| formula | space group | case | method | result | experiment |
|---|---|---|---|---|---|
| Ge<sub>2</sub>Si<sub>7</sub>C | R3m | - | DFT-HSE06 | mean density of states in a window of roughly ±0.4 eV centred on E<sub>F</sub> 0.027 states/eV per atom | - |
| NaCd<sub>4</sub>As<sub>3</sub> | R-3m | - | r2SCAN+D3(BJ) | V/N 23.9 Å³/atom | volume = 24.12 Å³/atom (200 K, diffraction) |
| NpIrSn | P-62m | bismuth substitutional on tin, substitution level 1/9 | DFT (LDA) | mean density of states in a window of roughly ±0.4 eV centred on E<sub>F</sub> 2.223 states/eV per atom; DOS spin polarization near E<sub>F</sub> 84.71 %; total spin magnetic moment of the cell 30.53 Bohr magnetons; largest single-site spin moment (m<sub>max</sub>) 3.283 Bohr magnetons | - |
| Ti<sub>2</sub>Ni | Fd-3m | niobium substitutional on titanium (6-fold site), substitution level 1/16 | DFT-r2SCAN | unit-cell parameter a 11.26 angstrom; avg. dopant–NN distance (6 neighbors) 2.546 angstrom; change in average atomic volume 0.572 % | - |